crystal  space group  system  method  theoretical electronic band gap [eV]  experimental value
Li5BrF4  I4/m  -  r²SCAN0  9.24  -
sulvanite-type Cu<sub>3</sub>TaS<sub>4</sub>  P-43m  -  DD-r²SCANH with spin-orbit coupling  3.20  band gap 2.75 eV (powder, optical measurement)
KCu<sub>2</sub>P  R-3m  -  r2SCAN  1.16  -
KAuO  I4/mmm  -  r²SCAN+rVV10  1.74  -
LaCu<sub>4</sub>P<sub>3</sub>  P4/nmm  -  r2SCAN  0.00  -
RbKO  P4/nmm  -  HSE06  2.99  -
LaMoO4Br  Pc  -  GW (G0W0@HSE06)  4.59  -
MoSeI  F-43m  -  r²SCAN+rVV10  1.16  -
LuZnPS  P6<sub>3</sub>mc  start: r²SCAN  GW (G0W0@r²SCAN)  1.98  -
Zn2Mo3O8  R3m  -  HSE06  2.54  Zn2Mo3O8 (P63mc): band gap 1.55 eV (single crystal, photoelectrochemical photocurrent spectrum)
tetragonal Rb<sub>2</sub>SnI<sub>6</sub>  -  -  HSE06  1.38  -
TiGe<sub>2</sub>O<sub>6</sub>  Pmn2<sub>1</sub>  -  DD-r²SCANH with spin-orbit coupling  4.01  -